{"formula": "trimanganese carbide (Mn3C)", "sg": "Pnma, no. 62", "xc": "DFT-r2SCAN", "lattice constant a [Å]": 4.897, "lattice constant b [Å]": 6.622, "lattice constant c [Å]": 4.410, "density [g/cm³]": 8.213, "mean distance to the nearest neighbour [Å]": 1.955, "expt.": "a = 5.08, b = 6.772, c = 4.53 Å (experimental cell quoted in Table S5, on the paper's own axes), density = 7.53 g/cm³ (X-ray)"}
{"formula": "PbMn2Cl6", "sg": "P-31m, no. 162", "xc": "DFT-r2SCAN", "lattice constant a [Å]": 6.534, "lattice constant c [Å]": 6.236, "density [g/cm³]": 3.815, "mean distance to the nearest neighbour [Å]": 2.572}
{"formula": "2H-tantalum disulfide", "sg": "P6_3/mmc, no. 194", "case": "+0.5% biaxial strain in the (0001) plane", "xc": "r2SCAN+D3(BJ)", "lattice constant a [Å]": 3.335, "lattice constant c [Å]": 12.08, "density [g/cm³]": 6.991, "mean distance to the nearest neighbour [Å]": 2.470, "shortest distance from S to its first shell of neighbours [Å]": 2.470, "longest distance from S to its first shell of neighbours [Å]": 2.470, "expt.": "unstrained TaS2 (P63/mmc): a = 3.314, c = 12.097 Å (diffraction); unstrained TaS2 (hexagonal, P63/mmc): density = 6.86 g/cm³"}
{"formula": "CoPt2Cu3", "sg": "Pmmm", "case": "+1% biaxial strain in the (001) plane", "xc": "DFT-PBEsol", "lattice constant a [Å]": 2.703, "lattice constant b [Å]": 3.598, "lattice constant c [Å]": 7.845, "density [g/cm³]": 13.93, "mean distance to the nearest neighbour [Å]": 2.550, "shortest distance from Cu to its first shell of neighbours [Å]": 2.480}
{"formula": "Hf6NO", "sg": "R-3, no. 148", "xc": "DFT-r2SCAN", "lattice constant a [Å]": 5.560, "lattice constant c [Å]": 15.46, "density [g/cm³]": 13.25, "mean distance to the nearest neighbour [Å]": 2.225, "shortest distance from O to its first shell of neighbours [Å]": 2.255, "longest distance from O to its first shell of neighbours [Å]": 2.255}
{"formula": "In3GaSb4", "sg": "R-3m", "xc": "DFT-r2SCAN", "lattice constant a [Å]": 4.262, "lattice constant c [Å]": 41.29, "density [g/cm³]": 6.911, "mean distance to the nearest neighbour [Å]": 2.976}
{"formula": "C28H16N2", "sg": "C2/c, no. 15", "case": "at 1.5 GPa", "xc": "rVV10", "lattice constant a [Å]": 10.52, "lattice constant b [Å]": 23.73, "lattice constant c [Å]": 6.867, "density [g/cm³]": 1.493, "mean distance to the nearest neighbour [Å]": 1.168, "shortest distance from N to its first shell of neighbours [Å]": 1.346, "expt.": "C28H16N2 (C2/c): a = 11.053, b = 23.965, c = 7.263 Å (190 K, on the paper's own axes)"}
{"formula": "MoNi7", "sg": "P-6m2, no. 187", "xc": "DFT-r2SCAN", "lattice constant a [Å]": 5.001, "lattice constant c [Å]": 4.065, "density [g/cm³]": 9.558, "mean distance to the nearest neighbour [Å]": 2.478, "shortest distance from Mo to its first shell of neighbours [Å]": 2.500, "longest distance from Mo to its first shell of neighbours [Å]": 2.507}
{"formula": "KGaOSe", "sg": "Pmm2, no. 25", "xc": "DFT-r2SCAN", "lattice constant a [Å]": 3.358, "lattice constant b [Å]": 3.948, "lattice constant c [Å]": 6.734, "density [g/cm³]": 3.790, "mean distance to the nearest neighbour [Å]": 2.221}
{"formula": "WMo5N3", "sg": "P3m1", "case": "+2% biaxial strain in the (0001) plane", "xc": "DFT-r2SCAN", "lattice constant a [Å]": 2.937, "lattice constant c [Å]": 14.76, "density [g/cm³]": 10.63, "mean distance to the nearest neighbour [Å]": 2.157, "shortest distance from N to its first shell of neighbours [Å]": 2.152, "longest distance from N to its first shell of neighbours [Å]": 2.175}
{"formula": "ScHf2VC4", "sg": "P2/m, no. 10", "case": "-1.5% biaxial strain in the (010) plane", "xc": "DFT-r2SCAN", "lattice constant a [Å]": 5.409, "lattice constant b [Å]": 3.226, "lattice constant c [Å]": 5.465, "density [g/cm³]": 9.232, "mean distance to the nearest neighbour [Å]": 2.192, "shortest distance from C to its first shell of neighbours [Å]": 2.135}
{"formula": "AlGeTe3", "sg": "P-31m, no. 162", "xc": "r2SCAN+D3(BJ)", "lattice constant a [Å]": 6.925, "lattice constant c [Å]": 7.161, "density [g/cm³]": 5.388, "mean distance to the nearest neighbour [Å]": 2.590}
{"formula": "CaTiPb2O6", "sg": "P4mm, no. 99", "xc": "DFT-r2SCAN", "lattice constant a [Å]": 3.905, "lattice constant c [Å]": 9.251, "density [g/cm³]": 7.044, "mean distance to the nearest neighbour [Å]": 2.071, "shortest distance from Ti to its first shell of neighbours [Å]": 1.733, "longest distance from Ti to its first shell of neighbours [Å]": 1.733}
{"formula": "Nb6PdGa", "sg": "Pm-3", "xc": "DFT-r2SCAN", "lattice constant a [Å]": 5.164, "density [g/cm³]": 8.845, "mean distance to the nearest neighbour [Å]": 2.633}
{"formula": "NbTe", "sg": "P63/mmc", "case": "+2% biaxial strain in the (11-20) plane", "xc": "DFT-r2SCAN", "lattice constant a [Å]": 4.587, "lattice constant c [Å]": 5.380, "density [g/cm³]": 7.627, "mean distance to the nearest neighbour [Å]": 2.813, "shortest distance from Nb to its first shell of neighbours [Å]": 2.690, "longest distance from Nb to its first shell of neighbours [Å]": 2.970}
{"formula": "hexagonal hafnium diboride", "xc": "DFT-r2SCAN", "lattice constant a [Å]": 3.133, "lattice constant c [Å]": 3.479, "density [g/cm³]": 11.23, "mean distance to the nearest neighbour [Å]": 2.042, "shortest distance from B to its first shell of neighbours [Å]": 1.809, "longest distance from B to its first shell of neighbours [Å]": 1.809, "expt.": "a = 3.142, c = 3.475 Å (C32, B-rich), density = 11.2 g/cm³ (AlB2 type, X-ray density)"}
{"formula": "AgIn3Sb3", "sg": "I4mm, no. 107", "case": "at 1.5 GPa", "xc": "DFT-PBEsol", "lattice constant a [Å]": 3.229, "lattice constant c [Å]": 32.15, "density [g/cm³]": 8.103, "mean distance to the nearest neighbour [Å]": 3.113, "shortest distance from Ag to its first shell of neighbours [Å]": 2.948, "longest distance from Ag to its first shell of neighbours [Å]": 3.229}
{"formula": "MgS2", "sg": "R-3m, no. 166", "xc": "DFT-r2SCAN", "lattice constant a [Å]": 3.934, "lattice constant c [Å]": 13.69, "density [g/cm³]": 2.401, "mean distance to the nearest neighbour [Å]": 2.250}
{"formula": "Ta4Nb7", "sg": "P-1, no. 2", "case": "at 6 GPa", "xc": "DFT-r2SCAN", "lattice constant a [Å]": 2.840, "lattice constant b [Å]": 7.116, "lattice constant c [Å]": 9.670, "density [g/cm³]": 11.86, "mean distance to the nearest neighbour [Å]": 2.810, "shortest distance from Ta to its first shell of neighbours [Å]": 2.812}
{"formula": "La4As2SSe2", "sg": "C2/m, no. 12", "case": "+1% uniaxial strain along [010]", "xc": "DFT-r2SCAN", "lattice constant a [Å]": 16.29, "lattice constant b [Å]": 4.442, "lattice constant c [Å]": 7.454, "density [g/cm³]": 5.660, "mean distance to the nearest neighbour [Å]": 2.961, "shortest distance from S to its first shell of neighbours [Å]": 2.852}
{"formula": "ordered In0.2Ga0.2Al0.6Sb", "sg": "Cm, no. 8", "case": "+1.6% biaxial strain in the (001) plane", "xc": "DFT-r2SCAN", "lattice constant a [Å]": 23.30, "lattice constant b [Å]": 4.488, "lattice constant c [Å]": 6.160, "density [g/cm³]": 4.685, "mean distance to the nearest neighbour [Å]": 2.698, "shortest distance from In to its first shell of neighbours [Å]": 2.811}
{"formula": "HfNbTaTiC4", "sg": "P-1", "case": "-1.6% biaxial strain in the (100) plane", "xc": "DFT-r2SCAN", "lattice constant a [Å]": 5.520, "lattice constant b [Å]": 6.232, "lattice constant c [Å]": 6.232, "density [g/cm³]": 10.37, "mean distance to the nearest neighbour [Å]": 2.203, "shortest distance from Hf to its first shell of neighbours [Å]": 2.252}
{"formula": "Fe2CoNiGe8", "sg": "Immm, no. 71", "xc": "DFT-PBEsol", "lattice constant a [Å]": 6.081, "lattice constant b [Å]": 8.053, "lattice constant c [Å]": 8.054, "density [g/cm³]": 6.823, "mean distance to the nearest neighbour [Å]": 2.281, "shortest distance from Ni to its first shell of neighbours [Å]": 2.293}
{"formula": "Zr3Rh2PdAlIn2", "sg": "Amm2", "case": "+1% biaxial strain in the (001) plane", "xc": "DFT-r2SCAN", "lattice constant a [Å]": 3.468, "lattice constant b [Å]": 13.20, "lattice constant c [Å]": 7.352, "density [g/cm³]": 8.310, "mean distance to the nearest neighbour [Å]": 2.674, "shortest distance from Al to its first shell of neighbours [Å]": 2.509}
{"formula": "Zr8Co2N", "sg": "C2/m, no. 12", "case": "+2.4% uniaxial strain along [010]", "xc": "DFT-r2SCAN", "lattice constant a [Å]": 15.98, "lattice constant b [Å]": 3.373, "lattice constant c [Å]": 7.816, "density [g/cm³]": 6.823, "mean distance to the nearest neighbour [Å]": 2.451, "shortest distance from Zr to its first shell of neighbours [Å]": 2.262}
{"formula": "C8H6N2O2Se4", "sg": "P-1, no. 2", "case": "+1.6% biaxial strain in the (100) plane", "xc": "r2SCAN+D3(BJ)", "remark": "doubtful", "lattice constant a [Å]": 4.596}
{"formula": "carbon disulfide (CS2)", "sg": "P4_2/mnm, no. 136", "xc": "HSE06+D3", "lattice constant a [Å]": 5.450, "lattice constant c [Å]": 6.266, "density [g/cm³]": 1.359, "mean distance to the nearest neighbour [Å]": 1.542, "shortest distance from C to its first shell of neighbours [Å]": 1.542, "longest distance from C to its first shell of neighbours [Å]": 1.542, "expt.": "CS2 (phase not stated): density = 1.5539 g/cm³ (157.5 K)"}
{"formula": "VNiSi", "sg": "Pnma, no. 62", "xc": "DFT-r2SCAN", "lattice constant a [Å]": 5.972, "lattice constant b [Å]": 3.489, "lattice constant c [Å]": 6.886, "density [g/cm³]": 6.375, "mean distance to the nearest neighbour [Å]": 2.330, "shortest distance from Ni to another atom [Å]": 2.243, "expt.": "a = 5.956 Å (powder, Guinier X-ray diffraction, on the paper's own axes)"}
{"formula": "molybdenum diphosphide (MoP2)", "sg": "Cmc2_1, no. 36", "case": "-1.5% uniaxial strain along [100]", "xc": "DFT-r2SCAN", "lattice constant a [Å]": 3.115, "lattice constant b [Å]": 11.22, "lattice constant c [Å]": 5.022, "density [g/cm³]": 5.974, "mean distance to the nearest neighbour [Å]": 2.265, "shortest distance from P to its first shell of neighbours [Å]": 2.162, "expt.": "MoP2 (Cmc21): a = 3.13, b = 11.12 Å (single crystal, single-crystal X-ray diffraction, on the paper's own axes)"}
{"formula": "Ba2HfO4", "sg": "I4/mmm", "case": "-0.5% biaxial strain in the (110) plane", "xc": "DFT-PBEsol", "lattice constant a [Å]": 4.133, "lattice constant c [Å]": 13.27, "density [g/cm³]": 7.580, "mean distance to the nearest neighbour [Å]": 2.222, "shortest distance from O to its first shell of neighbours [Å]": 2.066, "longest distance from O to its first shell of neighbours [Å]": 2.087}
{"formula": "barium dititanate (BaTi2O5)", "sg": "Pnma, no. 62", "case": "+0.75% biaxial strain in the (100) plane", "xc": "DFT-r2SCAN", "lattice constant a [Å]": 10.18, "lattice constant b [Å]": 3.954, "lattice constant c [Å]": 11.01, "density [g/cm³]": 4.691, "mean distance to the nearest neighbour [Å]": 1.943, "shortest distance from O to its first shell of neighbours [Å]": 1.747, "expt.": "BaTi2O5 (Pnma): a = 10.238, b = 3.927, c = 10.928 Å (diffraction, on the paper's own axes); unstrained BaTi2O5 (monoclinic, C2): density = 5.2 g/cm³ (single crystal)"}
{"formula": "C4H9PO4S", "sg": "Pc", "xc": "HSE06+D3", "lattice constant a [Å]": 7.132, "lattice constant b [Å]": 5.167, "lattice constant c [Å]": 13.22, "density [g/cm³]": 1.472, "mean distance to the nearest neighbour [Å]": 1.245, "β of the conventional cell [°]": 121.5}